[DFT-PBE] rhombohedral NaNbO3 (R3c): volume per atom = 12.4 Å³/atom [measured: volume 11.93 Å³/atom (84 K, diffraction)]